First-principles data

When BAl3PSb3 [R3m] is calculated with DFT-HSE06 (remark: doubtful: it includes the strain energy of another functional's geometry), the formation enthalpy is 0.14 eV/atom.
We ran DFT-r2SCAN on La$_2$Cu$_2$PbSn [P$\bar{6}$m2] (+1.6% biaxial strain in the (0001) plane, other dimensions held) and found that its mean density of states in a window of roughly ±0.2 eV centred on E$_F$ is 0.223 states/eV per atom, its strain energy is 7.038 meV atom⁻¹ and its mean in-plane stress (negative in compression) is 2.954 GPa.
When Co$_5$Ge [P$\bar{3}$m1] (at 10 GPa) is calculated with DFT-r2SCAN, the ΔV/V is -4.624 %.
We ran DFT-PBEsol on InAl$_7$As$_7$P [Cm] (+1.5% biaxial strain in the (100) plane) and found that its mean atomic volume is 23.7 A^3/atom.
When beta-chromium phosphate (spins alternating (001) planes) is calculated with DFT-PBEsol, the mean atomic volume is 10.2 A^3/atom. Measurements on CrPO4 (Imma) find a volume of 11.74 Å³/atom (diffraction).
We ran DFT-r2SCAN on Mg2Hg5Se2Te5 [R3m] and found that its formation enthalpy is -0.48 eV/atom.
We ran DFT-HSE06 on Na$_3$NbO$_8$ [I$\bar{4}$2m] and found that its m$_e$* is 2.32 m₀.
When CuPN$_2$ [I$\bar{4}$2d] (-1.2% biaxial strain in the (001) plane) is calculated with PET-MAD-S 1.6 (machine-learned potential), the strain energy is 2.493 meV atom⁻¹ and the mean in-plane stress (negative in compression) is -3.496 GPa.
We ran DFT-r2SCAN on SiGe$_3$N$_4$O$_2$ [P1] (+1.5% biaxial strain in the (001) plane) and found that its computed lowest direct band-gap energy E$_{dir}$ is 3.676 eV.
We ran DFT-r2SCAN on La$_4$Ir$_3$Ge [Pmm2] (at 1.5 GPa) and found that its a-axis length is 4.174 Å, its lattice parameter b is 4.336 Å, its c is 10.76 Å, its density is 10.27 g/cm3, its average distance from each atom to its closest neighbor is 2.837 Å and its shortest center-to-vertex distance in the Ge coordination polyhedron is 2.592 Å.
When Rh$_3$NiCu$_2$ [P4mm] is calculated with PET-OMat-S (machine-learned potential), the mean atomic volume is 12.9 A^3/atom.
When Fe2CoPt3 [P2/m] is calculated with DFT-PBEsol, the formation enthalpy is -0.16 eV/atom.
We ran SevenNet-l3i5 (machine-learned potential) on Ca$_2$ZrSnO$_6$ [Pm] and found that its mean atomic volume is 14.3 A^3/atom.
When TiRuAl [Amm2] is calculated with PET-OMAD-S (machine-learned potential), the formation enthalpy is -0.42 eV/atom.
When CrB-type scandium monosilicide (at 8 GPa) is calculated with HSEsol, the mean density of states in a window of roughly ±0.2 eV centred on E$_F$ is 0.362 states/eV per atom and the Fermi-surface average of v$_F$ is 6.327 10⁵ m/s.
We ran DFT-PBEsol on Co$_2$S$_3$ (cobalt(III) sulfide) [R$\bar{3}$c] and found that its mean density of states in a window of roughly ±0.2 eV centred on E$_F$ is 0.278 states/eV per atom.